Experimentally, CuI (F-43m) at ambient pressure has a band gap of 2.95 eV. GFN1-xTB (tight binding) gives zinc-blende CuI (under 2 GPa pressure) a calculated energy band gap of 2.7 eV.